ZnSiN$_{2}$ in R3m / DFT (LDA) / ΔH$_{f}$ -0.85 eV atom⁻¹
fcc Ag / DFT (LDA) / mean atomic volume 16.3 Å3/atom; vs observed: volume 17.05 Å³/atom (293 K, diffraction)
HfBa$_{2}$O$_{4}$ in I4/mmm, -3% [001] uniaxial strain / DFT-PBEsol / mean atomic volume 16.2 Å3/atom
Ti3Co2Ni2Si5 in Pmm2, +1% biaxial strain in the (001) plane / DFT-PBE / electronic DOS in a window of about ±0.4 eV centered on the Fermi energy 0.419 states/eV per atom / energy relative to the unstrained structure 2.293 meV per atom / average in-plane stress (tensile positive) 2.482 GPa
C16 Zr2Ni in I4/mcm, +3% biaxial strain in the (001) plane, other dimensions held / DFT-PBE / average nearest-neighbour interatomic distance 2.758 angstrom / minimum first-shell distance around Zr 2.827 angstrom / longest Zr bond length in the first coordination shell 3.544 angstrom
AsSb$_{3}$ in Cm / PET-OMat-S (machine-learned potential) (remark: doubtful: it includes the strain energy of another functional's geometry) / ΔH$_{f}$ 0.06 eV atom⁻¹
In$_{3}$NPAs in P3m1 / PET-OMat-S (machine-learned potential) / mean atomic volume 23.8 Å3/atom
WMn4Co10Ge5 in R-3m / DFT-PBE / calculated E$_{CBM}$ − E$_{VBM}$ over the mesh k-points only (may exceed the true E$_{g}$, taken as 0 if below 0.1 eV) 0.00 eV
Os in P6$_{3}$/mmc / DFT-PBE / electronic DOS in a window of about ±0.2 eV centered on the Fermi energy 0.599 states/eV per atom / Fermi velocity averaged over the Fermi surface 7.898 10⁵ m/s
tetragonal DyNi2Si2 in I4/mmm / DFT-PBEsol / ρ 7.697 g/cc / average nearest-neighbour interatomic distance 2.427 angstrom / unit cell dimension a 3.925 angstrom / cell length c 9.410 angstrom / mean Ni-site bond distance (CN = 4) 2.278 angstrom
Nb$_{2}$AsP in Imm2 / DFT-PBEsol / longest As bond length in the first coordination shell 2.603 angstrom
LaCeSb$_{2}$Te$_{2}$ in P4mm / DFT-PBEsol (remark: doubtful) / electronic DOS in a window of about ±0.2 eV centered on the Fermi energy 1.036 states/eV per atom / spin polarisation near the Fermi level 71.73 %
Zr$_{3}$Pb$_{2}$CaO$_{9}$ in P4mm, -0.5% equibiaxial strain in (001) / DFT-PBEsol / out-of-plane strain normal to (001) 0.620 %
Sn$_{3}$HfC$_{4}$ in P$\bar{4}$3m / DFT-PBE / ΔH$_{f}$ 0.53 eV atom⁻¹
TiMg$_{2}$SiO$_{6}$ in R3, +1% [0001] uniaxial strain / rigid-ion Morse (force field) / mean atomic volume 10.0 Å3/atom
Sb$_{4}$S$_{3}$Se$_{3}$ in Pm, [010] axis strained by +1%, remaining dimensions unchanged / DFT (LDA) / calculated bandgap energy 0.83 eV; vs observed: Sb4S3Se3 (alloy, Pnma): band gap 1.33 eV (nanostructure, optical absorption)
Co2SiO4 in Fd-3m / AM05 (remark: doubtful: it includes the strain energy of another functional's geometry) / ΔH$_{f}$ -1.48 eV atom⁻¹; vs observed: Co2SiO4 (orthorhombic, Pnma): formation enthalpy -1398.7 kJ/mol, or -2.0709 eV/atom (298 K)
double perovskite Cs2AgInF6 in Fm-3m / GW (G0W0 from PBEsol) / calculated bandgap energy 4.69 eV
Pt$_{3}$Fe$_{2}$ in R$\bar{3}$m, -1.5% equibiaxial strain in (0001) / optB88-vdW / electronic DOS in a window of about ±0.2 eV centered on the Fermi energy 1.085 states/eV per atom / spin polarisation near the Fermi level -28.74 % / largest local spin magnetic moment μ$_{spin}$ 2.774 μ_B
AlW$_{2}$C in P6$_{3}$/mmc, at the lattice parameters of V$_{2}$AlC / WC / electronic DOS in a window of about ±0.2 eV centered on the Fermi energy 0.496 states/eV per atom
1:2 ordered perovskite Ta$_{2}$CoBa$_{3}$O$_{9}$ / WC / net magnetic moment μ 0.20 μB/atom; vs observed: saturation moment per atom 0.1033 μB (hexagonal (trigonal) triple perovskite, powder, 2.1 K, magnetisation isotherm)
Cr$_{3}$Mo$_{4}$TiN$_{8}$ in P3m1, at a pressure of 8 GPa / DFT-r2SCAN / mean atomic volume 9.1 Å3/atom
Al$_{10}$P$_{8}$SbAs in Pm / PET-MAD-S 1.6+D3(BJ) (machine-learned potential) / ΔH$_{f}$ -0.63 eV atom⁻¹
SnCuBaTe$_{4}$ in I$\bar{4}$ / DFT-PBE / mean atomic volume 33.7 Å3/atom
ScTaO4 in Cmmm / DFT-PBE / min. optical phonon freq. at Γ (imag. as negative) -42.94 cm^-1 / ε$_{∞}$ (isotropic average) 5.282
HfSi$_{3}$O$_{8}$ in C2/m, at the lattice parameters of GeSi$_{3}$O$_{8}$ / DFT-PBE / electron effective mass m* 0.83 m_0
SnGeSi in P3m1, +1.2% [0001] uniaxial strain / DFT-PBE / electronic DOS in a window of about ±0.2 eV centered on the Fermi energy 0.046 states/eV per atom / energy relative to the unstrained structure 1.272 meV per atom / axial stress under uniaxial loading (tensile positive) 1.325 GPa
SnZn$_{2}$O$_{4}$ in Pbam, -0.5% equibiaxial strain in (001) / DFT-r2SCAN / energy relative to the unstrained structure 0.541 meV per atom / average in-plane stress (tensile positive) -1.366 GPa
Ga$_{5}$InP$_{5}$Sb in P3m1 / MACE-MPA-0 (machine-learned potential) / incompressibility 67 GPa
Si2CGe in P-4m2, -2% uniaxial strain along [100] / DFT-PBE / electronic DOS in a window of about ±0.2 eV centered on the Fermi energy 0.176 states/eV per atom / axial stress under uniaxial loading (tensile positive) -0.248 GPa
Ga$_{3}$AsSb$_{2}$ in I$\bar{4}$m2 / DFT-PBEsol / mean atomic volume 26.6 Å3/atom
BaAuInAs2 in P3m1 / MACE-MPA-0 (machine-learned potential) / incompressibility 42 GPa